LuInTa$_2$O$_8$ (P2, #3), -1.5% biaxial strain parallel to (001); r2SCAN; average volume per atom: 12.1 Å3/atom
MgCu2-type ZrV$_2$; r2SCAN; crystallographic density D$_x$: 6.510 g/cm^3; mean nearest-neighbour (NN) spacing: 2.741 Å; lattice constant a: 7.331 Å; average distance from the Zr site to its 16 nearest neighbors: 3.073 Å [lab value: density = 6.4 g/cm³, a = 7.416 Å (MgCu2 type)]
fcc Ti; PBE; average volume per atom: 17.3 Å3/atom [lab value: Ti (P63/mmc): volume = 17.66 Å³/atom (diffraction)]
TaWN$_2$ (Cm, #8), -0.8% biaxial strain parallel to (001); r2SCAN; average volume per atom: 12.1 Å3/atom
MgCu2VO4 (P-6m2), -0.5% biaxial strain in the (0001) plane; PBE; lattice constant a: 3.291 Å; cell parameter along the c axis: 9.935 Å; crystallographic density D$_x$: 4.746 g/cm^3; mean nearest-neighbour (NN) spacing: 1.932 Å; shortest V nearest-neighbour distance: 1.874 Å; longest V bond length in the first coordination shell: 1.900 Å
CoPd (Pm$\bar{3}$m, #221); PBE; DOS within ~0.2 eV of E$_F$: 1.616 states/eV per atom; spin polarisation in the vicinity of the Fermi level: -87.77 %; maximum site-projected spin moment: 1.989 Bohr magnetons [lab value: CoPd (alloy, Fm-3m): ordered moment = 2 μB (for Co, neutron diffuse scattering)]
epsilon-FeSi, -2% biaxial strain parallel to (111); PBE0; theoretical direct band gap: 2.235 eV [lab value: unstrained FeSi (P213): smallest direct gap = 0.08 eV (single crystal, 4.2 K, infrared reflectivity and THz spectroscopy)]
w-BN (P63mc), +1.5% biaxial strain in the (0001) plane, other dimensions held; PBE; lowest zone-centre optic mode frequency (negative when imaginary): 472.6 cm^-1